Within r2SCAN, with faces that a learned potential relaxed and DFT didn't, C49 ZrSi<sub>2</sub> is found to have a formation energy of a 5 nm nanoparticle from MLIP-relaxed slabs (no DFT relaxation) of -0.411 eV atom⁻¹. BiCuPtS<sub>2</sub> (Cmc2<sub>1</sub>) was studied in r2SCAN meta-GGA, where its formation energy from the elements equals -0.34 eV atom⁻¹. BaCuScTe<sub>3</sub> (Cmcm) was studied in HSE06 hybrid DFT, where its calculated bandgap equals 0.86 eV. Ni<sub>7</sub>Sn (P-6m2) was studied in r2SCAN meta-GGA, where its maximum atomic magnetic moment μ<sub>max</sub> equals 0.84 μB, its μ<sub>0M</sub> equals 0.46 T, its absolute DOS spin polarization at E<sub>F</sub> equals 70 % and its E(lowest non-FM order) − E(FM) equals 15 meV per magnetic atom. Ba<sub>7</sub>PbGa<sub>32</sub>O<sub>56</sub> (C2) was studied in HSE06 hybrid DFT, where its calculated bandgap equals 4.27 eV. Within r2SCAN meta-GGA, the (1 1 1) face of α-CdCrO<sub>4</sub> (non-spin-polarized) is found to have a surface energy γ of 0.57 J/m². The (1 0 0) face of PdTi<sub>2</sub>O<sub>6</sub> (P4<sub>2</sub>/mnm) (on: cation) was studied in r2SCAN+U, where its CO adsorption energy (ΔE<sub>ads</sub>) at a cationic metal or metalloid center equals -1.52 eV, its H<sub>2</sub>O adsorption energy (ΔE<sub>ads</sub>) at a cationic metal or metalloid center equals -2.04 eV and its cation-site adsorption energy of CO relative to that of H<sub>2</sub>O equals 0.52 eV. spinel CdAl<sub>2</sub>Se<sub>4</sub> was studied in G₀W₀@r2SCAN (with r2SCAN's spin-orbit coupling added), where its minimum vertical band gap from one-shot GW with spin-orbit coupling equals 2.79 eV and its lowest direct bandgap relative to the fundamental bandgap (one-shot GW with spin-orbit interaction) equals 0.00 eV. LaY7Pd40Sn8 (I4/mmm) was studied in r2SCAN meta-GGA, where its shear modulus of elasticity equals 47 GPa and its Young's modulus of elasticity equals 126 GPa. Li<sub>24</sub>Mn<sub>3</sub>SnCl<sub>32</sub> (I4/mmm) was studied in r2SCAN+U, where its V/N equals 18.5 Å^3/atom. La<sub>2</sub>Rh<sub>2</sub>Cd (P4/mbm) was studied in DFT-LDA, where its shear modulus of elasticity equals 24 GPa and its Young's modulus of elasticity equals 66 GPa. Within r2SCAN meta-GGA, the (02-21) face of Mo<sub>7</sub>Cr (R-3m) is found to have a surface energy γ of 3.12 J/m². CdBe<sub>2</sub>Se<sub>3</sub> (Fdd2) was studied in HSE06 hybrid DFT, where its valence band complexity factor N<sub>v</sub>*K* from HSE06 equals 1.1, its HSE06 hole effective mass along the lightest direction equals 0.37 mₑ, its maximum effective mass of holes over all directions with the HSE06 hybrid functional equals 1.49 mₑ, its smallest HSE06-calculated vertical energy distance from the hole band to the next band near the VB edge equals 0.04 eV, its assured HSE06 complexity factor for holes equals 1.1 and its assured hole density-of-states effective mass (HSE06) equals 0.66 mₑ. Within DD-RSH-CAM with spin-orbit coupling, AgMgCdInTe<sub>4</sub> (I-4) is found to have a calculated bandgap of 1.83 eV. The (1 1 0) face of half-Heusler MgPdSb was studied in r2SCAN+rVV10, where its work function Φ equals 4.50 eV. Within a Pourbaix diagram (r2SCAN, with tabulated energies of ions and oxides), B11 TiAu (pH: 7) is found to have a Gibbs free energy relative to the stable Pourbaix phases at 1.23 V and pH 7 of 4.14 eV atom⁻¹, an atomic fraction lost to dissolution or gas evolution at pH 7 and 1.23 V (excluding O and H) of 0.00 % and a volume ratio of oxygen-containing solid products to the parent phase at pH 7 and 1.23 V of 0.9. Within r2SCAN+rVV10, HgZn<sub>3</sub>Te<sub>4</sub> (Pmn2<sub>1</sub>) is found to have a density ρ of 6.36 g/cm3, an energy relative to competing phases of 9 meV per atom and a cohesive energy of 2.39 eV atom⁻¹. The (1 0 -1) face of Ge<sub>5</sub>Te<sub>6</sub> (C2/m) was studied in r2SCAN meta-GGA, where its surface energy γ equals 0.19 J/m². Within GW (G₀W₀@r2SCAN), PbMg<sub>3</sub>Cd<sub>8</sub>Te<sub>12</sub> (P1) (start: r²SCAN) is found to have a calculated bandgap of 1.70 eV. La<sub>3</sub>Ni<sub>2</sub>Si<sub>3</sub> (Cmcm) was studied in r2SCAN meta-GGA, where its K<sub>0</sub> equals 81 GPa. A neutral C vacancy in ScCoC2 (P4/nmm) (C-rich) was studied in r2SCAN meta-GGA, where its ΔE<sub>f</sub> equals 0.53 eV. Within r2SCAN meta-GGA, CsPd5As3 (Cmcm) is found to have a magnetic moment of 0.00 μ_B/atom. Within HSE06 hybrid DFT, Bi4GeSe7 (P-3m1) is found to have a calculated bandgap of 0.90 eV. Within r2SCAN, harmonic, C16 Zr2Ni (I4/mcm) is found to have a lowest optical phonon frequency ω<sub>opt</sub>(Γ) in r2SCAN (< 0 if imaginary) of 123 cm-1, a highest Γ-point phonon frequency without LO-TO splitting (r2SCAN) of 207 cm-1, a r2SCAN minimum phonon frequency ω<sub>min</sub> over cell-doubling modes (< 0 if imaginary) of 52 cm-1, a phonon ω<sub>min</sub> (r2SCAN, negative if imaginary, else 0) of 0 cm-1, a highest phonon frequency calculated with r2SCAN of 207 cm-1 and a r2SCAN phonon frequency averaged over all modes of 143 cm-1. Zr5Ge3B (P63/mcm) was studied in r2SCAN meta-GGA, where its magnetic moment equals 0.00 μ_B/atom. Within r2SCAN+U, Ca<sub>12</sub>Fe<sub>8</sub>Zr<sub>8</sub>GeSi<sub>3</sub>O<sub>48</sub> (I-4) is found to have a density ρ of 4.24 g/cm3 and an energy relative to competing phases of -1 meV per atom. Within r2SCAN meta-GGA, the (10-14) face of DyTaC<sub>2</sub> (R-3m) is found to have a work function Φ of 3.75 eV. hexagonal ZrO (P-62m) was studied in r2SCAN meta-GGA, where its shear modulus of elasticity equals 127 GPa and its Young's modulus of elasticity equals 317 GPa. The (221) surface of Fe3Co (P4/mmm) was studied in r2SCAN meta-GGA, where its surface energy γ equals 2.80 J/m². The neutral V_Pd defect in Zn₂Pd₃Pr (P6/mmm) was studied in r2SCAN with the RPA's correction, where its Pd vacancy formation energy with RPA correction equals 2.16 eV. TiIrCu (P63/mmc) was studied in r2SCAN meta-GGA, where its calculated bandgap equals 0.00 eV. Within r2SCAN+U+rVV10, Cu<sub>2</sub>RuO<sub>5</sub> (I4mm) is found to have an energy barrier for interlayer sliding of 2.26 meV/Å².